Computed values

tetragonal Sn2Zr2Y3Sb (P4/nmm, #129)
functional: r2SCAN
remark: the magnetic order is undecided
maximum local magnetic moment: 0.30 μB
magnetic polarization J: 0.00 T
magnitude of the spin polarisation of the Fermi-level density of states: 0.00 %
energy advantage of parallel spin alignment over the best alternative arrangement: -3 meV per magnetic atom

triclinic Al16Zn8Li16Se39(101) slab (P1, #1)
functional: r2SCAN+rVV10
E_surf: 0.70 J/m2

tetragonal MgLi8(100) slab (I4/mmm, #139)
functional: r2SCAN
E_ad (intact N2, r2SCAN): -1.28 eV

orthorhombic Al2RhLi (Cmcm, #63)
functional: r2SCAN
volume per atom: 13.5 Å^3/atom
experimental value: Al2RhLi (Fm-3m): volume = 13.35 Å³/atom (diffraction)

breithauptite (NiSb) (P63/mmc)
functional: r2SCAN, from the Fermi surface
directionally averaged Drude plasma energy: 6.46 eV

cubic MoMgRa2O6 (Fm-3m, #225)
functional: r2SCAN
net magnetization: 0.00 μB/atom

monoclinic Ti3GaKO8 (P2/m, #10)
functional: HSE06
calculated bandgap energy: 4.27 eV

Ti8Nb3SbO26 (P2/m)
functional: r2SCAN+U
incompressibility: 178 GPa

rhombohedral Cu9Sr9KP9 (R3m, #160)
functional: r2SCAN+rVV10
remark: the magnetic order is undecided
maximum local magnetic moment: 0.06 μB
magnetic polarization J: 0.01 T
magnitude of the spin polarisation of the Fermi-level density of states: 10 %

triclinic ordered Cs0.5Li0.5Sn (P-1, #2)
functional: r2SCAN+rVV10
net magnetization: 0.00 μB/atom

tetragonal CdCaRb2F6 (P4/nbm, #125)
functional: r2SCAN
enthalpy of formation: -3.22 eV/atom

monoclinic Nd2NI3 (C2/m, #12)
functional: HSE06
remark: 4f levels left out
calculated smallest direct band-gap energy E_g,dir: 2.09 eV
calculated band gap with SOC: 1.84 eV

Zr5ZnSb2 (Cmcm)
functional: r2SCAN+rVV10
net magnetization: 0.00 μB/atom

Ca3Mg21Ti4O32 (Cmmm)
functional: HSE06
volume per atom: 10.5 Å^3/atom

orthorhombic Cu6Si (Cmcm, #63)
functional: r2SCAN
enthalpy of formation: -0.04 eV/atom

Cs2ZrTi3O9 (P63/m)
functional: r2SCAN
ρ: 4.00 g cm⁻³
signed distance to the hull of all other phases (positive above): 3 meV/atom
cohesion energy: 6.28 eV/atom

monoclinic lithium dimolybdate(001) slab (C2/c, #15)
functional: r2SCAN+U+rVV10
E_surf: 0.45 J/m2

monoclinic PdAsO4 (P2/m, #10)
functional: r2SCAN
volume per atom: 10.5 Å^3/atom

Ta2SbSe2 (P21/m)
functional: r2SCAN+rVV10
ρ: 10.05 g cm⁻³
signed distance to the hull of all other phases (positive above): 18 meV/atom
cohesion energy: 5.62 eV/atom
Fermi-level density of states: 0.30 per eV per atom

cubic ordered Mg0.5Zn0.5S (F-43m, #216), P on the S site
functional: the study of a defect (r2SCAN, against HSE06's band edges, with one trapped carrier's self-interaction removed)
defect formation energy at mid-gap under the most favorable growth conditions: 0.68 eV

orthorhombic BaGeSe2 (Pbcm, #57)
functional: HSE06
calculated smallest direct band-gap energy E_g,dir: 2.09 eV
calculated band gap with SOC: 2.04 eV

V5O9 (C2/m)
functional: r2SCAN
remark: the magnetic order is undecided
maximum local magnetic moment: 1.27 μB
magnetic polarization J: 0.53 T
magnitude of the spin polarisation of the Fermi-level density of states: 100 %
energy advantage of parallel spin alignment over the best alternative arrangement: 0.0 meV per magnetic atom

monoclinic Mo2Ta2O11 (C2/m, #12)
functional: HSE06
calculated smallest direct band-gap energy E_g,dir: 3.35 eV

tetragonal Al2CuPS2 (I-4m2, #119)
functional: derived from HSE06, and from the study of doping limits (r2SCAN, against HSE06's band edges)
energy span from the hole-doping limit to the electron-doping limit: 1.17 eV